First-principles data

| formula | symmetry | method | result | measured |
|---|---|---|---|---|
| Ge6SiC | No. 160 | r2SCAN meta-GGA | lattice parameter along the a axis 3.821 Å; unit-cell edge length c 37.41 Å; crystal density 5.011 g/cm³; ⟨d_NN⟩ 2.246 Å; minimum nearest-neighbour distance 1.889 Å | - |
| rhombohedral cuprous ferrite | - | r2SCAN meta-GGA | lattice parameter along the a axis 3.018 Å; unit-cell edge length c 17.25 Å | a = 3.035, c = 17.156 Å (single crystal) |